Computed values

| crystal | symmetry | system | theory | remark | static dielectric constant ε_0 | measured |
|---|---|---|---|---|---|---|
| IrSbP | P2_1/c, no. 14 | under biaxial strain of +3% in the (001) plane, other dimensions fixed | PBEsol | doubtful | 30.6 | - |
| CsGaPH | P3m1, no. 156 | - | PBEsol | - | 11.6 | - |
| Zn2SiO4-III | Pnma | -0.5% biaxial strain in the (010) plane | r2SCAN | - | 6.5 | unstrained Zn2SiO4 (R-3): static permittivity = 6.6 (polycrystal, millimetre-wave dielectric measurement) |
| GaAl5PAs5 | P3m1, no. 156 | - | r2SCAN | - | 10.5 | - |
| Li2CdI4 | P-42m, no. 111 | under biaxial strain of +2.4% in the (001) plane, other dimensions fixed | LDA | - | 5.9 | - |
| ZnGa2Se2Te2 | P1, no. 1 | - | r2SCAN | - | 10.9 | - |
| barium zincate | Cmcm, no. 63 | -1% (010) biaxial strain | PBEsol | - | 18.6 | - |
| ordered Sr0.75Ca0.25S | Cmmm, no. 65 | - | r2SCAN | - | 10.9 | - |
| Ba3In2O6 | I4/mmm | +2% uniaxial strain along [110], other dimensions held | r2SCAN | - | 25.4 | - |
| BaSiN2 | I-42d | +0.8% biaxial strain in the (110) plane | SOGGA11 | - | 32.6 | - |
| barium trisulfide | P-42_1m, no. 113 | - | PBEsol | - | 12.6 | - |
| Li2SrSe2 | P-3m1, no. 164 | - | PBEsol | - | 9.4 | - |
| Ba2AuP | Fm-3m, no. 225 | +1.5% (111) biaxial strain | PBEsol | doubtful | 39.4 | - |
| InGaAl4P6 | P3m1, no. 156 | -1% (0001) biaxial strain | PBEsol | - | 11.3 | - |
| MgBe2SeS2 | Cc, no. 9 | - | r2SCAN | - | 7.5 | - |
| HfGe3O8 | Pm, no. 6 | - | PBEsol | - | 10.0 | - |
| CuScAl4O8 | R3m, no. 160 | - | r²SCAN+D3(BJ) | - | 10.1 | - |
| Na2KPS4 | I-42m, no. 121 | - | r2SCAN | - | 7.4 | - |
| RbNaZrF6 | P312, no. 149 | - | r2SCAN | - | 5.0 | - |
| K3RbMgAs2 | R3m, no. 160 | - | r2SCAN | doubtful | 8.7 | - |
| K3SbS2Se2 | Fmm2, no. 42 | - | PBEsol | - | 8.1 | - |
| ordered Hf0.25Zr0.75O2 | P1, no. 1 | - | PBEsol | - | 19.9 | - |
| Na4BaP2 | R-3m, no. 166 | - | PBEsol | doubtful | 22.9 | - |
| Li3TaTe4 | P-43m, no. 215 | - | PBEsol | - | 5.2 | - |
| CdZnGeS4 | I-4 | - | r2SCAN | - | 9.0 | - |
| BeCdO2 | P-4m2 | - | r2SCAN | - | 11.6 | - |
| KHO | P21 | - | PBEsol | - | 8.6 | - |
| Ba3HfZrTiO9 | P3m1, no. 156 | - | PBEsol | doubtful: two programs disagree under PBEsol | 80.9 | - |
| ZnTiN2 | I-42d | - | r2SCAN | - | 14.5 | - |
| zinc-blende magnesium telluride | - | - | LDA | - | 7.9 | MgTe (β, wurtzite, P63mc): static permittivity = 6.1 |
| CsRbMg3SiAs4 | P2, no. 3 | - | r2SCAN | - | 11.8 | - |
| ordered Ta0.5Nb2.5N5 | Cm, no. 8 | - | r2SCAN | - | 59.8 | - |